First-principles data

PBE0@PBE predicts that a (11-20)-oriented surface of MgPbSSe in #160 (t_film = 8.1 Å) has a valence band maximum below the vacuum level of 6.07 eV.

DFT (LDA) predicts that a (11-20)-oriented surface of NiSnSb2 in #160 (t_film = 6.3 Å) has an average DOS within approximately ±0.2 eV of the Fermi level of 0.706 states/eV per atom.

PBE0@PBE predicts that a sheet of Mo2TeS3 in #8 (2-layer slab) (remark: doubtful) has an electron affinity of 2.94 eV.

DFT-PBE gives substitutional bismuth on the tin site (BiSn) (site 2 of 2) in Sn2GeSiO8 in #44 (16.7% Bi doping) a theoretical occupied-unoccupied gap of 0.000 eV.

DFT (LDA) gives a sheet of Ge2BiSb3Te8 in Pm (1 layer) (remark: doubtful) an electron affinity of 5.10 eV.

HSE06@PBE predicts that HfSn2S5Se in #8 has a theoretical minimum direct energy gap of 1.501 eV.

DFT-PBE gives FeCoSi4 in #166 an average DOS within approximately ±0.2 eV of the Fermi level of 0.599 states/eV per atom.

r2SCAN+rVV10 predicts that Hf substituting for Ti (site 2 of 3) in Ti4Nb3Al9 in P4/mmm (1 in 8) has an average DOS within approximately ±0.4 eV of the Fermi level of 0.567 states/eV per atom.

DFT-PBE predicts that a (11-20)-oriented surface of wurtzite SnC in #186 (5.3 Å film with H-terminated surfaces) has an electron affinity of 2.01 eV.

DFT-PBE gives a neutral interstitial oxygen atom (O_{i}) in NbSiC2 in #186 (supercell of 32 atoms) an average DOS within approximately ±0.4 eV of the Fermi level of 0.363 states/eV per atom.

DFT-PBEsol gives a (11-20)-oriented surface of CuCrS2 in #160 (t_film = 3.5 Å) a maximum atom-resolved spin moment of 2.828 Bohr magnetons.

DFT-PBEsol predicts that Li4AgCl5 in #139 has a hole effective mass mh* harmonically averaged over directions of 0.564 m_e, a Voigt–Reuss–Hill shear modulus of 17.49 GPa, an aggregate Young's modulus Y (VRH) of 45.47 GPa, an elastic stiffness c11 of 62.81 GPa and an elastic stiffness c12 of 30.69 GPa.

revPBE predicts that a (11-20)-oriented surface of niccolite (NiAs) (t_film = 5.5 Å) (remark: doubtful: it includes the strain energy of another functional's geometry) has a γ_surf of 0.99 J m⁻².

PBEsol+D3(BJ) gives a (010)-oriented surface of HgZn3S4 in #8 (t_film = 5.8 Å) a valence band maximum below the vacuum level of 6.11 eV.

DFT-PBE predicts that the (100) surface of HfTiO4 in I-4m2 (7.8 Å film) has a valence band maximum below the vacuum level of 6.81 eV.

DFT-r2SCAN predicts that a (10-11)-oriented surface of SnSb2S2Te2 in #166 (t_film = 3.5 Å) has an electron affinity of 4.56 eV.

PBE+D3(BJ) gives substitutional mercury on the aluminum site (HgAl) in Li2InAlSe4 in #82 (1 in every 4 substituted) (remark: doubtful: it includes the strain energy of another functional's geometry) a ΔE_sub of 2.89 eV.

DFT-PBE gives the (110) surface of L10 AuAg in P4/mmm (4.1 Å film) an avg. NN distance rNN of 2.885 angstrom and a slab thickness between the outermost nuclei of 2.067 angstrom.

DFT-r2SCAN gives a neutral sulfur interstitial (S_{i}) in NbS2 in #194 (sulfur-rich, 24 atoms/cell) (remark: doubtful: it includes the strain energy of another functional's geometry) an E_f of 2.22 eV.

MS2 gives a sheet of Ga4TeSeS2 in #8 (2-layer slab) (remark: doubtful) an electron effective mass m* of 0.29 m_e.

rVV10 predicts that a neutral tungsten antisite on the molybdenum site (WMo) (next to 3 Se and 3 Te) in WMo3Se4Te4 in #44 (supercell of 24 atoms) has a mean outward relaxation of the nearest neighbours around the defect of 0.001 angstrom and a largest host-atom relaxation distance of 0.014 angstrom.

PET-MAD-S 1.6+D3(BJ) (machine-learned potential) gives GaB2N2As in Cm a lowest optical phonon frequency at Γ (imaginary shown as negative) of 151.6 cm^-1.

PBE+D3(BJ) predicts that a neutral tellurium vacancy defect (VTe) in Mo2S2SeTe in #156 (supercell size: 24 atoms, reference: pure elements) has an E_f of 1.91 eV.

In experiments on bulk GaS (P63/mmc), the smallest direct gap is 3.05 eV. DFT (LDA) gives a sheet of 2H-GaS (number of layers: 1) a theoretical minimum direct energy gap of 2.530 eV.